DFT results

Compound, Symmetry, Case, experimental value, Method, Result
monoclinic Gd2O3, -, "-3.6% (001) biaxial strain, out-of-plane dimension fixed", -, r²SCAN, net magnetic moment 2.80 μB per atom
AlInPSb, Pmm2, (001) plane strained biaxially by -2%, -, revPBE+D3(BJ), volume 26.1 Å³ per atom
wurtzite CdTe, P6_3mc, under uniaxial strain of +0.5% in the [1-100] direction, "unstrained CdTe (F-43m): electron mass 0.096 m_e (298 K, density-of-states)", GGA-PBEsol, mean electron effective mass 0.06 electron masses
Nb2TiN3, P-3m1, -, -, PET-OMat-S (machine-learned potential), volume 10.6 Å³ per atom
corundum V2O3, R-3c, -3% biaxial strain in the (10-10) plane, unstrained V2O3 (R-3c): volume 9.88 Å³/atom (diffraction), MACE-MPA-0 (machine-learned potential), volume 10.4 Å³ per atom
Zn2MgO3, Imm2, pressure: 20 GPa, "Zn2MgO3 (alloy, P63mc): band gap 3.99 eV (film, optical transmission)", HSE06@PBE, calculated band gap 3.66 eV
InGaAsSb, Pmm2, -, -, PET-MAD-S 1.6 (machine-learned potential), formation energy -0.28 eV per atom
anti-Th3P4-type La4Sb3, -, -, volume 31.89 Å³/atom (diffraction), GGA-PBEsol, volume 31.3 Å³ per atom
CuAgCs2O2, C2/m, -, -, r²SCAN, formation energy -0.96 eV per atom
SnPb2O3, P2_1/m, -, -, HSE06@PBE, calculated smallest direct gap 2.571 eV
baddeleyite-type TiO2, P21/c, -0.5% biaxial strain in the (010) plane, "unstrained TiO2 (anatase, I41/amd): smallest direct gap 3.98 eV (experiment quoted from earlier work)", r²SCAN, calculated smallest direct gap 2.651 eV
SnO2, P42/nmc, -, "SnO2 (tetragonal, P42/mnm): band gap 3.6 eV", GW (G0W0@PBE), calculated smallest direct gap 2.161 eV
Al12Sb3PAs8, Cm, +1.5% biaxial strain in the (001) plane, -, GFN1-xTB (tight binding), volume 22.7 Å³ per atom
TiHfO4, P2_12_12, -, TiHfO4 (Pbcn): density 7.21 g/cm³, GGA-PBEsol, density 7.206 g/cm³; mean distance to the nearest neighbour 1.953 Å; lattice constant a 4.699 Å; lattice constant b 5.071 Å; lattice constant c 5.616 Å; shortest distance from Ti to another atom 1.892 Å
BaMnSb, Pnma, -, -, GGA-PBE, formation energy -0.34 eV per atom
Nb2CSi, R-3m, -, -, optB86b-vdW, density of states within about 0.2 eV of the Fermi level 0.674 states/eV per atom; mean Fermi velocity 4.888 10⁵ m/s